When CaAlNO [Pmc21] is calculated with DD-RSH-CAM, the computed smallest valence-to-conduction band gap at the same k-point is 4.563 eV.

We ran DFT-PBEsol on O3Rb2Te [P321] and found that its static dielectric constant is 7.8.

We ran PET-OMAD-S (machine-learned potential) on PdV8 [I4/mmm] and found that its lowest zone-center optical phonon frequency (negative if imaginary) is 127.2 cm-1.

When Ag2Al2La [I4/mmm] (+1.5% biaxial strain in the (110) plane, other dimensions held) is calculated with r2SCAN+SOC, the DOS within ~0.2 eV of EF is 0.581 states/eV per atom, the ΔE vs. the undeformed cell is 5.323 meV atom⁻¹ and the average in-plane stress (σxx + σyy)/2 (tensile > 0) is 2.504 GPa.

We ran GW (G0W0 from HSE06) on CaO3Sr2 [P-3m1] (-0.5% biaxial strain in the (0001) plane) and found that its computed smallest valence-to-conduction band gap at the same k-point is 5.951 eV.

We ran MS-B86bl on Au5Al3 [P4/mmm] and found that its average volume per atom is 16.2 Å³ per atom.

When Sc4Mn5RuSn2 [C2/m] is calculated with PET-OMat-S (machine-learned potential), the incompressibility is 49 GPa.

When W2IrRh [Pmm2] is calculated with HSE12, the average volume per atom is 14.5 Å³ per atom.

When Cl2O2S [Fdd2] is calculated with vdW-DF-cx, the computed energy band gap is 3.33 eV.

When AlNbO4 [F-43m] is calculated with SevenNet-0 (machine-learned potential), the VRH shear modulus G is 17.78 GPa, the Hill Young's modulus EH is 49.98 GPa, the elastic modulus C11 is 103.1 GPa, the elastic modulus C12 is 80.63 GPa, the elastic modulus C44 is 24.17 GPa and the Poisson's ratio (Voigt–Reuss–Hill average) is 0.406.

We ran DFT-PBEsol on AlPdRh2 [P4/mmm] and found that its lowest zone-center optical phonon frequency (negative if imaginary) is 136.5 cm-1.

When MgHgS2 [R-3m] is calculated with PET-OMat-S+D3(BJ) (machine-learned potential), the enthalpy of formation is -0.82 eV per atom.

When Hg3S4Zn [R3m] is calculated with DFT-PBEsol, the enthalpy of formation is -0.33 eV per atom.

We ran DFT (r2SCAN) on Cd6SSe2Te3 [P3m1] and found that its electron band mass is 0.10 m0.

Experimentally, unstrained ZnO (P63mc) has a volume of 11.80 Å³/atom (diffraction). When rock-salt ZnO [Fm-3m] (-1.5% uniaxial strain along [001]) is calculated with DFT (r2SCAN), the average volume per atom is 9.8 Å³ per atom.

When MoPt2W [P4/mmm] is calculated with AM05 (remark: doubtful: it includes the strain energy of another functional's geometry), the energy difference ΔE with respect to the Pmm2 phase is 65.01 meV atom⁻¹.

We ran HISS on EuZn2GaSi [I4mm] and found that its lowest zone-center optical phonon frequency (negative if imaginary) is 92.77 cm-1.

We ran DFT-PBEsol on ilmenite-type NaNbO3 and found that its highest phonon frequency at q = 0 for the cell used in the calculation is 778.3 cm-1.

We ran DFT (r2SCAN) on AlS2Tl [C2/c] (remark: without LO-TO splitting) and found that its top zone-centre optical mode is 499 cm-1.

We ran hybrid DFT (HSE06) on AgPt3Ru2 [P4/mmm] and found that its average volume per atom is 14.8 Å³ per atom.

When Li2Se3Si [Imm2] is calculated with DFT (r2SCAN), the electron band mass is 0.40 m0.

When Co3NiRh2Ti2 [Fmmm] (+2.4% uniaxial strain along [001], other dimensions held) is calculated with r2SCAN+SOC, the DOS within ~0.2 eV of EF is 0.939 states/eV per atom.

We ran hybrid DFT (HSE06) on Ag2Nb3 [I4/mmm] and found that its DOS within ~0.2 eV of EF is 0.545 states/eV per atom, its VRH shear modulus G is 58.28 GPa, its Hill Young's modulus EH is 154.7 GPa, its elastic modulus C11 is 222.7 GPa, its elastic modulus C12 is 135.7 GPa and its elastic modulus C13 is 106.5 GPa.

Experiment gives unstrained GeO5Y2 (phase not stated) a refractive index of 1.848. We ran DFT (r2SCAN) on GeO5Y2 [Cmc21] (on the lattice of Bi2GeO5) and found that its lowest zone-center optical phonon frequency (negative if imaginary) is 57.59 cm-1, its mean electronic dielectric constant ε∞ is 3.558 and its direction-averaged n(0) is 1.886.